Simulation summary

crystal & symmetry & case & functional & result & experimental value \\
\hline
tetragonal As2 K1 Sn1 Zn4 & P4/mmm, no. 123 & - & DFT-PBEsol & net spin moment 0.0 μB/atom & - \\
tetragonal Hg1 K2 Te2 & I4/mmm, no. 139 & - & DFT-r2SCAN & ε∞ (r2SCAN) 3.82 & - \\
tetragonal As1 Ca1 Co1 F1 & P4/nmm, no. 129 & - & DFT-r2SCAN & mean atomic volume 15 A^3/atom & - \\
rhombohedral Al1 Be2 F7 & R-3, no. 148 & - & DFT-r2SCAN & clamped-ion dielectric permittivity ε(∞) 1.74 & - \\
rhombohedral Li1 Sb2 Sn2 Te1 & R-3m, no. 166 & - & DFT-r2SCAN & mean atomic volume 29 A^3/atom & - \\
cubic N4 W1 Zn3 & P-43m, no. 215 & - & DFT-r2SCAN & ΔHf -0.4 eV/atom & - \\
C15 LaRu2 & - & - & DFT-r2SCAN & ΔHf -0.1 eV/atom & - \\
triclinic B16 Li5 Nd1 O28 & P1, no. 1 & - & DFT-r2SCAN & r2SCAN full-QHA average linear CTE at 300 K 7.9 ppm/K; degree of cancellation of the positive thermal expansivity contribution by negative-γ phonon modes at T = 300 K (r2SCAN meta-GGA) 1 % & - \\
trigonal Bi2 H2 I1 Na1 & P-3m1, no. 164 & - & DFT (LDA) & mean atomic volume 26 A^3/atom & - \\
Tl2Sr2U3O12 & R-3m & - & DFT-r2SCAN & net spin moment 0.0 μB/atom & - \\
orthorhombic Li1 Se3 Sn2 & Cmcm, no. 63 & - & isotropic Eliashberg theory in r2SCAN & superconducting transition temperature from isotropic Eliashberg theory 8.0 K & - \\
Rb2SrGeSe4 & P21212 & - & DFT-r2SCAN & ρ 3.81 g/cm3; formation energy ΔEcp relative to the most competing phases 105 meV atom⁻¹; cohesive energy 3.42 eV/atom & - \\
monoclinic Hg1 O5 Zn4 & C2/c, no. 15 & - & DFT-r2SCAN & ΔHf -1.4 eV/atom & - \\
rhombohedral Bi2 C1 Zr2 & R-3m, no. 166 & - & r2SCAN+rVV10 & net spin moment 0.0 μB/atom & - \\
Cs2PtI6 & Fm-3m & temperature: 300, doping: 20 & r2SCAN with spin-orbit coupling & electron m*_cond at n = 10²⁰ cm⁻³ and 300 K 0.44 m_0; doping-optimized n-type power factor at 300 K for a 10 fs scattering time 7.3 μW/(cm K²); maximum n-type power factor along the best axis at 300 K (τ = 10 fs) 7.3 μW/(cm K²); conductivity effective mass at a hole concentration of 10²⁰ cm⁻³ and 300 K 1.21 m_0; p-type PF_max (300 K, τ = 10 fs) 11.1 μW/(cm K²); p-type PF_max (best axis, 300 K, τ = 10 fs) 11.1 μW/(cm K²) & - \\
Re3Pd & P63/mmc & - & DFT-r2SCAN & net spin moment 0.0 μB/atom & - \\
trigonal Hf1 Ni1 Se2 & P3m1, no. 156 & - & r2SCAN+rVV10 & net spin moment 0.0 μB/atom & - \\
orthorhombic Cl5 Nb3 O2 & Pnnm, no. 58 & - & DFT-HSE06 & theoretical Eg (direct) 1.77 eV & - \\
tetragonal Ba1 N2 Zr1 & P4/nmm, no. 129 & - & DFT-r2SCAN & ρ 5.83 g/cm3; formation energy ΔEcp relative to the most competing phases -136 meV atom⁻¹; cohesive energy 5.86 eV/atom & - \\
orthorhombic Al2 Hg2 Te5 & Imm2, no. 44 & - & the learned potential PET-MAD, at its own relaxed structure and not DFT's & equilibrium volume predicted by a machine-learned interatomic potential 34.02 A^3/atom; MLFF-predicted E_form after MLFF relaxation -0.397 eV/atom; ML-potential decomposition energy (negative if stable, all structures relaxed with the same potential) 39 meV atom⁻¹ & - \\
KAu4 & I4/mmm & - & DFT-r2SCAN & ΔHf -0.1 eV/atom & - \\
LiO2 & I4/mmm & - & optB86b-vdW & ΔHf -1.0 eV/atom & - \\
orthorhombic Ni1 Se1 Si1 & Pca2_1, no. 29 & - & r2SCAN+rVV10 & mean atomic volume 15 A^3/atom & - \\
orthorhombic B10 Mg3 Rh2 & Cmmm, no. 65 & - & DFT-r2SCAN & ρ 4.49 g/cm3; cohesive energy 5.38 eV/atom; total density of states (TDOS) at EF 0.051 per eV per atom & - \\
tetragonal Cu2 Se2 Tl1 & I4/mmm, no. 139 & - & phonons alone in PBEsol, at 300 K & electron λ_mfp(300 K) 6.7 nm & - \\
hexagonal Ca1 P1 Pd1 & P-6m2, no. 187 & - & DFT-PBEsol & mean atomic volume 19 A^3/atom & - \\
ThSi & Fm-3m & - & DFT-r2SCAN & ΔHf -0.7 eV/atom & ThSi (orthorhombic, Pnma): formation enthalpy = -128 kJ/mol (298 K) \\
tetragonal K1 Ni2 Te2 & I4/mmm, no. 139 & - & r2SCAN+rVV10 & ρ 5.83 g/cm3; formation energy ΔEcp relative to the most competing phases 35 meV atom⁻¹; cohesive energy 3.61 eV/atom; total density of states (TDOS) at EF 0.33 per eV per atom & - \\
trigonal Ga1 H1 Si1 Sr1 & P3m1, no. 156 & - & DFT-HSE06 & mean atomic volume 19 A^3/atom & volume = 19.00 Å³/atom (diffraction) \\
orthorhombic calcium titanate & Pnma, no. 62 & - & DFT (LDA) & mean atomic volume 11 A^3/atom & volume = 11.18 Å³/atom (diffraction) \\
tetragonal Au2 Lu2 Sn1 & P4/mbm, no. 127 & - & DFT-r2SCAN & ΔHf -0.9 eV/atom & - \\
KNa(BH4)2 & R-3m & - & r2SCAN+rVV10 & ρ 1.24 g/cm3; formation energy ΔEcp relative to the most competing phases 11 meV atom⁻¹; cohesive energy 3.19 eV/atom & - \\